{"compound": "MnCo₂Bi₃S₆", "space_group": "C2/m, #12", "method": "HSE06", "remark": "doubtful", "heat of formation [eV atom⁻¹]": -0.43}
{"compound": "Hf₂ZrNbN₄", "space_group": "I-4m2, #119", "method": "SOGGA", "mean density of states in a window of roughly ±0.4 eV centred on E_F [states/eV per atom]": 0.374}
{"compound": "Ru₂CoNiGe₄", "space_group": "Cm, #8", "system": "(010) facet, slab thickness = 5.6 Å", "method": "HSEsol", "work function Φ [eV]": 4.90}
{"compound": "Bi₂Sb₂STe₅", "space_group": "P2/m, #10", "method": "rVV10", "compression modulus [GPa]": 33}
{"compound": "ordered Sn₀.₂₅Ge₀.₇₅", "space_group": "R3m, #160", "method": "LDA", "mean atomic volume [A^3/atom]": 25.6}
{"compound": "zinc-blende InAs", "space_group": "F-43m, #216", "system": "phosphorus replacing arsenic (P_As), 1-in-16 replacement", "method": "AM05", "theoretical HOMO-LUMO gap [eV]": 0.000}
{"compound": "Zr₂AlN", "space_group": "R-3m, #166", "system": "(11-20) facet, slab thickness = 9.6 Å", "method": "LDA", "remark": "doubtful: it includes the strain energy of another functional's geometry", "surface energy [J/m²]": 2.10}
{"compound": "chalcostibite CuSbS2", "space_group": "Pnma", "system": "Cr substituting for Cu, 1 in 8", "method": "r²SCAN", "theoretical width of the largest electronic gap close to E_F [eV]": 0.294, "theoretical HOMO-LUMO gap [eV]": 0.294, "experiment": "undoped CuSbS2 (Pnma): band gap 1.4 eV (powder, diffuse reflectance)"}